Crystal; Symmetry; Functional; Result; experiment
CsC8P; P2_1/m, no. 11; r2SCAN+rVV10; "crystallographic density Dx 2.81 g/cm3; energy relative to competing phases 105 meV/atom; cohesive energy 6.62 eV atom⁻¹"; -
Cs2AgFeBr6; P-3m1; r2SCAN+rVV10; calculated smallest direct gap 0.67 eV; -
Fe3O4; C2/m, no. 12; r2SCAN+U; atomic volume 10.8 Å³/atom; Fe3O4 (Fd-3m): volume = 10.53 Å³/atom (10 K, diffraction)
CdSnF6; R-3, no. 148; hybrid DFT (HSE06); magnetic moment 0.00 Bohr magnetons per atom; -
Cs2Nb3Tc3Se6; P-6, no. 174; r2SCAN+rVV10; "crystallographic density Dx 6.07 g/cm3; cohesive energy 5.11 eV atom⁻¹"; -
LiCa4MnOs2O12; P21/c; r2SCAN+U; "maximum magnetic moment on an individual atom 3.19 Bohr magnetons; magnetization 0.00 T; energy change from FM to the most stable non-FM ordering -26 meV per magnetic atom"; -
CsRbPa2S6; Fm-3m, no. 225; DFT (r2SCAN); ε∞ (r2SCAN) 7.31; -
Bi2MnTe4; R-3m; r2SCAN+rVV10; "crystallographic density Dx 7.30 g/cm3; energy relative to competing phases 9 meV/atom; cohesive energy 2.99 eV atom⁻¹"; -